Calculated properties

Compound; Space group; System; lab value; Method; Cell volume per atom [Å³/atom]
tetragonal HfTaN; P4/nmm; -; -; PBEsol; 13.8
orthorhombic zirconium oxide; Pbca; -; ZrO2 (P21/c): volume = 11.73 Å³/atom (298 K, diffraction); PBEsol; 13.2
Rb2HgGeSe4; I-4; -; -; PBEsol; 31.6
cubic Tl₃NbSe₄; I4̄3m; -; -; PBEsol; 29.5
tetragonal VFe₂; I4/mmm; -; -; MACE-MPA-0 (machine-learned potential); 12.1
cubic Hf₂AgGa; Fm3̄m; -; -; PBEsol; 18.4
tetragonal BaPtNiAs₂; I4̄m2; -; -; HSEsol+SOC; 20.6
Al8NP7; P-4m2; -; -; MS1; 19.0
monoclinic NbP₄; C2/c; -; -; PET-MAD-S 1.6 (machine-learned potential); 17.5
monoclinic LaSi₄Ge; Cm; -; -; PET-OMAD-S (machine-learned potential); 18.3
cubic MgYRhCu; F4̄3m; -; -; PBEsol; 17.5
tetragonal ZrNb₂N; P4/nmm; -; -; PBEsol; 15.0
monoclinic Hg₂Zn₂Se₃Te; Cm; -1.2% biaxial strain in the (001) plane; -; r2SCAN; 27.1
YSc5C4; C2/m; -; -; r2SCAN; 17.5
tetragonal MgZnSe₂; I4̄2d; -; -; PBEsol+D3; 23.7
hexagonal TaAuAl; P6̄2m; -; -; r2SCAN; 16.8
cubic CuGaAl; F4̄3m; -; -; MACE-MPA-0 (machine-learned potential); 16.3
monoclinic HgZn₂CdSSe₃; Cm; +1.5% biaxial strain in the (001) plane; -; BEEF-vdW; 26.8
Hf3Rh2Cu; P4/mmm; -; -; OFR2; 16.7
rhombohedral In₂Ga₃Al₂As₇; R3m; -; -; PET-MAD-S 1.6 (machine-learned potential); 24.4
rhombohedral RhAl₄; R3̄m; -; -; AM05; 15.2
ZnTe; F-43m; -; volume = 28.22 Å³/atom (diffraction); PBEsol+U; 28.1
Sr2Sb2O5; C2/m; -; -; HSE06; 18.4
cubic Au₂AgZn; Fm3̄m; at 16 GPa; -; PBEsol; 14.8